Compound	Symmetry	Case	Theory	Remark	Result	experimental value
tetragonal MgCdSi2P4	I-4	-	HSE06 with spin-orbit coupling	-	calculated band gap 2.11 eV	-
orthorhombic CuSi	Immm	dilute solid solution of cobalt	r2SCAN meta-GGA	-	heat of solution of Co -0.72 eV; heat of solution of Co at saturation 0.48 eV; change of volume by one atom of Co -4.2 Å³	-
monoclinic AgHg2InSe4	Cm	-	HSE06 hybrid DFT	-	calculated least direct gap 0.23 eV; calculated band gap with spin-orbit coupling 0.20 eV	-
monoclinic Ca5Si2N6(11-1)	C2/c	-	HSE06, as a correction to r2SCAN+rVV10	about 0.5 eV more on a face of like energy	ionisation energy by HSE06 at the most stable face 2.97 eV; electron affinity by HSE06 -0.42 eV	-
tetragonal PbMg11Cd4Te16	I-42m	spin-restricted	HSEsol	-	calculated band gap 1.87 eV	-
Ca2AlO3I	P4/nmm	-	r2SCAN meta-GGA	-	energy of formation -2.95 eV/atom	-
InAlSb2	I-42d	-	r2SCAN+rVV10	-	calculated least direct gap 1.09 eV	-
MnCoP2	Pmn21	-	r2SCAN meta-GGA	-	volume 11.7 Å³/atom	-
orthorhombic Zn3Te2Se	Imm2	-	r2SCAN+rVV10	-	net moment 0.00 μB/atom	-
DyAg4Cd	F-43m	-	r2SCAN meta-GGA	-	energy of formation -0.21 eV/atom	-
Bi2TeS5	Pmmn	-	HSE06 hybrid DFT	-	calculated least direct gap 0.85 eV	-
rhombohedral Sr3Ga2O6(11-20)	R-3	-	r2SCAN meta-GGA	-	surface energy 1.03 J/m2	-
tetragonal RbPrTe4(001)	P4/nbm	-	r2SCAN meta-GGA	4f levels left out	ionization energy 1.59 eV	-
tetragonal Sc2ZrAg(110)	P4/mmm	-	r2SCAN meta-GGA	-	work function 3.30 eV	-
monoclinic SrHgSb	C2/m	-	r2SCAN+rVV10	-	volume 29.3 Å³/atom	-
monoclinic NaAgCl4	P2_1/c	-	r2SCAN meta-GGA	-	electronic permittivity by r2SCAN 4.82	-
lanthanum hafnate pyrochlore	-	-	r2SCAN meta-GGA	-	density 7.95 g/cm³; energy above competing phases -69 meV/atom; cohesive energy 7.54 eV/atom	density = 7.84 g/cm³ (pyrochlore)
monoclinic Mg2Al7(20-1)	C2/m	-	r2SCAN meta-GGA	-	work function 3.87 eV	-
monoclinic Ba2PbOsO6	C2/m	-	r2SCAN meta-GGA	-	volume 15.9 Å³/atom	-
PrRu4Sb12	Im-3	(110) surface	r2SCAN meta-GGA	-	surface energy 1.03 J/m2	-
Bi2Mg4O9	P-3c1	-	r2SCAN+rVV10	-	bulk modulus 144 GPa	-
monoclinic Sr2NdTaO6	P2_1/c	-	r2SCAN meta-GGA	-	bulk modulus 141 GPa	-
C36 ZrFe2	P63/mmc	-	r2SCAN meta-GGA	-	volume 15.0 Å³/atom	ZrFe2 (Fd-3m): volume = 14.83 Å³/atom (diffraction)
tetragonal thallium monoselenide	-	-	r2SCAN+rVV10, for its lowest face	-	surface energy 0.33 J/m²; ionisation energy of the face 4.51 eV	-
cubic Ti2Ir6B(111)	Fm-3m	-	RPBE	-	adsorption energy of H by RPBE -0.658 eV	-
tetragonal SrCu4Al2	I4/mcm	-	r2SCAN meta-GGA	-	density 5.76 g/cm³; energy above competing phases 25 meV/atom; cohesive energy 3.75 eV/atom; states at Fermi level 0.42 per eV per atom	-
tetragonal CsCaFe4P4	P4/mmm	-	r2SCAN meta-GGA	-	volume 18.4 Å³/atom	-
orthorhombic In5P3S3	Pmm2	neutral S vacancy (V(S)), under sulfur-rich conditions	r2SCAN+rVV10	-	defect formation energy 1.37 eV	-
δ-strontium metasilicate	-	-	r2SCAN+rVV10	-	volume 14.0 Å³/atom	SrSiO3 (C2/c): volume = 14.87 Å³/atom (293 K, diffraction)
trigonal InGeSe3	P-31m	-	evGW0 from r2SCAN	-	least direct gap by evGW0 2.07 eV	-
trigonal K2Pd2Sn	P-3m1	-	r2SCAN meta-GGA	-	shear modulus 5 GPa; Young's modulus 14 GPa	-
trigonal Er3As2Te(10-13)	P-3m1	-	r2SCAN+rVV10	-	surface energy 1.00 J/m2	-